## Pb2TeSe4S2 (space group C2)
DFT (LDA) results
lowest optical phonon at the zone centre (negative if imaginary): 49.62 cm⁻¹

## hexagonal CsVI3 (space group No. 194)
LDA+U results
remark: not the ground state
largest spin moment on one atom: 2.686 μB
measured: ordered moment = 1.64 μB (CsNiCl3 type, for V, neutron diffraction)

## cubic titanium disulfide (space group No. 227), biaxially strained by -1.5% in the (110) plane
DFT (r2SCAN) results
volume: 19.3 Å³ per atom
measured: unstrained TiS2 (C2/m): volume = 39.12 Å³/atom (diffraction)

## rhombohedral ScCu2Ga4 (space group No. 166)
hybrid DFT (HSE06) results
formation energy: -0.32 eV per atom

## monoclinic K2Na2GeO4 (space group No. 12)
rVV10 results
volume: 15.1 Å³ per atom

## tetragonal Cd3Sn (space group No. 123), same cell size and shape as In3Sn
HISS results
remark: doubtful
density of states within about 0.2 eV of the Fermi level: 0.484 states/eV per atom
mean Fermi velocity: 10.85 10⁵ m/s

## BeZn2Se2Te (space group P3m1)
DFT (PBEsol) results
static dielectric constant: 9.8

## rhombohedral As2S2Se (space group No. 160)
rev-vdW-DF2 results
elastic constant C33: 39.89 GPa
elastic constant C44: 19.60 GPa
Poisson's ratio (Hill average): 0.230

## orthorhombic Ti3ZnAl2 (space group No. 65)
DFT (PBEsol) results
resistivity at 300 K: 24.9 μΩ cm

## AlB4N5 (space group I-4m2), +2% uniaxial strain along [110]
DFT (r2SCAN) results
calculated smallest direct gap: 4.162 eV

## tetragonal AsTaO4 (space group No. 88)
hybrid DFT (HSE06) results
lowest optical phonon at the zone centre (negative if imaginary): -191.5 cm⁻¹

## cubic Cu7Ge (space group No. 225), +1.5% [110]/[001] shear strain
optB88-vdW results
density of states within about 0.2 eV of the Fermi level: 0.267 states/eV per atom
energy relative to the unstrained cell: 0.608 meV/atom
shear stress: 1.073 GPa

## hexagonal yttrium disilicide, uniaxial strain ε = +3.6% along [1-100]
SCAN+rVV10 results
remark: doubtful
energy relative to the unstrained cell: -10.48 meV/atom

## tetragonal gold(I) chloride (AuCl) (space group No. 141)
DFT (PBEsol) results
hole mass (harmonic mean over directions): 0.360 m_e
shear modulus (Hill average): 3.14 GPa
Young's modulus (Hill average): 8.89 GPa
elastic constant C11: 23.96 GPa
elastic constant C12: 11.06 GPa

## monoclinic Ga4TeS3Se2 (space group No. 8)
DFT (r2SCAN) results
volume: 27.2 Å³ per atom

## cubic MnIrCoGe (space group No. 216)
DFT (LDA) results
net magnetic moment: 1.26 μB per atom

## hexagonal RbBrF2 (space group No. 194)
DFT (LDA) results
remark: doubtful: it includes the strain energy of another functional's geometry
formation energy: -2.01 eV per atom

## trigonal KLuSe2 (space group No. 164)
RS-DDH results
calculated smallest direct gap: 3.862 eV

## triclinic zinc orthovanadate (Zn3V2O8) (space group No. 2)
hybrid DFT (HSE06) results
calculated smallest direct gap: 4.476 eV
measured: Zn3V2O8 (Cmce): band gap = 2.96 eV (powder, UV-vis absorption edge with integrating sphere)

## tetragonal LaTi2Mn3 (space group No. 123)
MACE-MPA-0 (machine-learned potential) results
remark: without LO-TO splitting
highest zone-center phonon frequency: 217 cm⁻¹

## orthorhombic TiHfW2N4 (space group No. 25)
MACE-MPA-0 (machine-learned potential) results
bulk modulus: 325 GPa

## monoclinic In3SiCN3 (space group No. 6)
DFT (PBEsol) results
remark: without LO-TO splitting
highest zone-center phonon frequency: 754 cm⁻¹

## SrSnN2O8 (space group C2/m)
WC results
remark: doubtful: it includes the strain energy of another functional's geometry
formation energy: -0.91 eV per atom

## AlBAs2 (space group R3m), at 15 GPa
DFT (PBEsol) results
volume: 15.8 Å³ per atom

## rhombohedral CaCoF6 (space group No. 166), same cell size and shape as BaCoF6
WC results
net magnetic moment: 0.12 μB per atom

## tetragonal Hf4PbGeAs6 (space group No. 121)
MACE-MPA-0 (machine-learned potential) results
transverse speed of sound in a polycrystal: 2.316 km/s
elastic Debye temperature: 285.3 K

## tetragonal HfZrCN (space group No. 123)
hybrid DFT (HSE06) results
density of states within about 0.2 eV of the Fermi level: 0.183 states/eV per atom
mean Fermi velocity: 10.79 10⁵ m/s

## monoclinic SiSSe (space group No. 12), biaxially strained by -3% in the (001) plane
SevenNet-0+D3(BJ) (machine-learned potential) results
remark: without LO-TO splitting
highest zone-center phonon frequency: 576 cm⁻¹

## rhombohedral magnesium telluride (MgTe) (space group No. 160), biaxially strained by -1% in the (0001) plane
PET-OMat-S (machine-learned potential) results
energy relative to the unstrained cell: 1.287 meV/atom
mean in-plane stress, positive in tension: -0.607 GPa

## cubic MgRuCoSi (space group No. 216)
DFT (PBEsol) results
bulk modulus: 196 GPa

## cubic zinc selenide, biaxially strained by -2% in the (110) plane
PBEsol+D3 results
calculated band gap: 1.08 eV
measured: unstrained ZnSe (zincblende, F-43m): band gap = 2.67 eV

## tetragonal cadmium germanium nitride (CdGeN2) (space group No. 122)
PBEsol on HSE06 bands + SOC results
electron mobility at 300 K (mean over directions): 857.9 cm²/(V s)
electron mobility at 300 K (in the basal plane): 880.8 cm²/(V s)
electron mobility at 300 K (along c): 812.2 cm²/(V s)
hole mobility at 300 K (mean over directions): 27.76 cm²/(V s)
hole mobility at 300 K (in the basal plane): 25.02 cm²/(V s)